Simulation summary

BaS5Sn2 in Pccn, geometry optimized at the r²SCAN+rVV10 level | DD-r2SCANH with spin-orbit coupling | computed direct band gap: 2.96 eV
orthorhombic SiSe2 in Ibam | r2SCAN | computed direct band gap: 2.41 eV
witherite (BaCO3) in Pnma | vdW-DF3-opt2 | computed direct band gap: 4.32 eV
BaHgSe2 in Pmc21 | HSE06+D3 | computed direct band gap: 1.66 eV; vs measured: band gap = 1.56 eV (optical diffuse reflectance spectroscopy)
mullite-type Bi2Fe4O9, structure optimized with r2SCAN+U | r2SCAN0 | computed direct band gap: 5.07 eV; vs measured: Bi2Fe4O9 (Pbam): smallest direct gap = 2.8 eV (film, optical)
K3CdB5O10 in P21/c | r2SCANh | computed direct band gap: 5.47 eV
P2Se6Sn2 in P21/c | HSE06, corrected for spin-orbit coupling | computed direct band gap: 2.08 eV; vs measured: band gap = 1.73 eV (single crystal)
CaTa2O6 in Pnma | HSE06 | computed direct band gap: 5.11 eV
3R-AgInO2, based on the r2SCAN crystal structure | GLLB-SC | computed direct band gap: 2.02 eV; vs measured: smallest direct gap = 3.0 eV (3-layer polytype, powder, diffuse reflectance)
Ag2Cs2S4Ti in P42/mcm, geometry optimized at the r²SCAN+rVV10 level | G₀W₀@r2SCAN, plus r2SCAN's shift by spin-orbit coupling | computed direct band gap: 3.28 eV
α-Sr3(PO4)2 in R-3m | r2SCAN+D3 | computed direct band gap: 6.66 eV
BaHo2CuO5 in Pnma | LDA (remark: 4f levels left out) | computed direct band gap: 0.60 eV
B2HfO5 in P21/c | revTPSS | computed direct band gap: 4.64 eV
H3KO6Se2 in Pbcn | BEEF-vdW | computed direct band gap: 4.69 eV; vs measured: optical gap = 4.9 eV (single crystal, 298 K, approximate value, optical absorption edge)
α-Bi2O5Se | B3LYP | computed direct band gap: 4.75 eV
green phase BaCuO5Tm2 | PBE (remark: 4f levels left out) | computed direct band gap: 0.84 eV
Ba2BiFeS5 in Pnma | PBE | computed direct band gap: 0.78 eV; vs measured: band gap = 1.28 eV (orthorhombic Pnma, powder, UV-vis-NIR absorption)
O11Pb2Se2V2 in P-1 | PBE0 | computed direct band gap: 4.61 eV
KNb3O8 in Cmcm | revTPSS | computed direct band gap: 2.81 eV
AsRb3S11Ta2 in Cc | HSE06, corrected for spin-orbit coupling | computed direct band gap: 2.89 eV; vs measured: optical gap = 2.21 eV (powder, electronic absorption spectroscopy)
ilmenite MgO3Ti | PBE | computed direct band gap: 3.60 eV; vs measured: band gap = 3.7 eV (298 K)
wolframite InO4Ta in P2/c | r2SCAN+rVV10, corrected for spin-orbit coupling | computed direct band gap: 4.46 eV
CsCl-type AuCs in Pm-3m, based on the r2SCAN crystal structure | mBJ | computed direct band gap: 1.48 eV
rocksalt CaSe in Fm-3m, geometry optimized at the r²SCAN+rVV10 level | G₀W₀@r2SCAN | computed direct band gap: 5.10 eV; vs measured: smallest direct gap = 4.9 eV (NaCl type, single crystal, 2 K, direct gap at X point)